formula  symmetry  system  theory  remark  result  measured
1T-NbSe₂  -  -  PBE+D3(BJ)  -  mean atomic volume 20.7 Å3/atom  NbSe2 (P-6m2): volume = 21.56 Å³/atom (diffraction)
cubic HfO₃Sr  -  -  PBEsol+U  -  calculated bandgap 3.72 eV  band gap = 6.1 eV (cubic perovskite)
TiW₂B₆ (titanium tungsten boride)  R-3m, No. 166  -  SevenNet-l3i5 (machine-learned potential)  -  min. optical phonon freq. at Γ (imag. as negative) 64.03 1/cm  -
TaTiPd₂Si₄ (tantalum titanium palladium silicide)  Pm, No. 6  pressurized to 2.5 GPa  r2SCAN  -  mean atomic volume 14.8 Å3/atom  -
Zr2CSn MAX phase  P63/mmc  +0.75% biaxial strain in the (0001) plane  SevenNet-0 (machine-learned potential)  -  E_strain 0.931 meV per atom; average of the two in-plane principal stresses (tension taken as positive) 1.071 GPa  -
rock-salt InP  Fm-3m  -  PBE  -  N(E) within ~0.2 eV of E_F 0.556 states/eV per atom; ⟨v_F⟩ 6.994 10⁵ m/s; G_Hill 36.00 GPa; polycrystalline Young's modulus (Hill) 92.99 GPa; C11 145.1 GPa; C12 38.87 GPa  InP (F-43m): shear modulus = 34.3 GPa (isotropic average of measured elastic constants), Young's modulus = 89 GPa
C14 Laves phase Fe₂Ta  -  -  SCAN  -  N(E) within ~0.4 eV of E_F 0.947 states/eV per atom; spin polarization around the Fermi energy -6.75 %; highest spin magnetic moment among all atomic sites 2.232 μB  -
BiPSnZn  I2₁2₁2₁, No. 24  -  MACE-MPA-0+D3(BJ) (machine-learned potential)  doubtful: it relaxed to a cell whose proportions differ from the given one's by over 8%  G_Hill 10.51 GPa; polycrystalline Young's modulus (Hill) 29.71 GPa; Poisson's ratio (Voigt–Reuss–Hill average) 0.413; aggregate compressional wave velocity V_P 3.332 km s⁻¹; polycrystalline transverse sound velocity 1.281 km s⁻¹; Debye temperature derived from elastic moduli 143.3 K  -
maricite MnNaO₄P  -  (100)-plane biaxial strain: -0.5%  r2SCAN  not the ground state  highest spin magnetic moment among all atomic sites 4.192 μB; E_strain 0.260 meV per atom; average of the two in-plane principal stresses (tension taken as positive) -0.708 GPa  -
Zr₂Ti₃N₅ (zirconium titanium nitride)  R-3m, No. 166  +1% biaxial strain in (0001), no Poisson relaxation  PBE  -  mean NN distance 2.195 Å; shortest Ti–neighbor distance in the first coordination shell 2.169 Å; distance from Ti to its farthest first-shell neighbor 2.185 Å  -
Au  Fm-3m  -  LDA  -  mean atomic volume 16.5 Å3/atom  volume = 16.96 Å³/atom (diffraction)
ScGaN₂ (scandium gallium nitride)  R-3m, No. 166  under uniaxial strain of +3% in the [11-20] direction  SevenNet-l3i5 (machine-learned potential)  -  mean atomic volume 10.8 Å3/atom  -
GeSi  P6₃/mmc, No. 194  -  GFN1-xTB (tight binding)  -  N(E) within ~0.2 eV of E_F 0.495 states/eV per atom; ⟨v_F⟩ 6.307 10⁵ m/s; ΔE relative to I-4m2 387.9 meV per atom  -
Ti3Mn3Si8  Pmm2  -  PBE  -  mean atomic volume 13.7 Å3/atom  -
Al₄As₃P  R3m, No. 160  with the lattice vectors of Ga₄PAs₃  PBEsol  -  effective mass of electrons 0.31 m₀  -
Ba₂TiSnO₆ (barium titanium tin oxide)  P4/mmm, No. 123  under uniaxial strain of -1.2% in the [001] direction  r2SCAN  -  lattice parameter along the a axis 5.762 Å; unit-cell parameter c 4.030 Å; ρ_calc 6.669 g cm⁻³; mean NN distance 2.171 Å; shortest Ti–neighbor distance in the first coordination shell 1.986 Å; distance from Ti to its farthest first-shell neighbor 2.015 Å  -
PtAg3  Pm-3m  -  r2SCAN  doubtful  N(E) within ~0.2 eV of E_F 0.256 states/eV per atom  -
β-CrPO4  Cmcm  +3% biaxial strain in the (001) plane  r2SCAN  not the ground state  effective mass of electrons 1.28 m₀  -
In₃GaAl₂P₆ (indium gallium aluminum phosphide)  P3m1, No. 156  shear strain of +1.12% between the [11-20] and [0001] directions  HSE06@PBE  -  calculated E_g^dir 1.613 eV  -
KNi₂Se₂ (potassium nickel selenide)  I4/mmm, No. 139  (001)-plane biaxial strain: +1%  PBEsol  -  lattice parameter along the a axis 3.911 Å; unit-cell parameter c 12.62 Å; ρ_calc 5.409 g cm⁻³; mean NN distance 2.544 Å; shortest Ni–neighbor distance in the first coordination shell 2.347 Å; distance from Ni to its farthest first-shell neighbor 2.347 Å  unstrained KNi2Se2 (ThCr2Si2-type tetragonal, I4/mmm): a = 3.893, c = 13.316 Å (15 K, neutron powder diffraction)
hexagonal Ag2O  P-3m1  -  PW91  -  N(E) within ~0.2 eV of E_F 0.610 states/eV per atom; ⟨v_F⟩ 3.982 10⁵ m/s  -
Pt  Fm-3m, No. 225  -  PBE  -  bulk modulus B_0 246 GPa  bulk modulus = 278.3 GPa (300 K)
CuO (copper oxide)  P4₂/mmc, No. 131  under uniaxial strain of +1.2% in the [001] direction  CHGNet 0.3.0 (machine-learned potential)  -  min. optical phonon freq. at Γ (imag. as negative) 127.7 1/cm  -
P₂SiZn  Pmm2, No. 25  -  revPBE  -  mean atomic volume 19.9 Å3/atom  -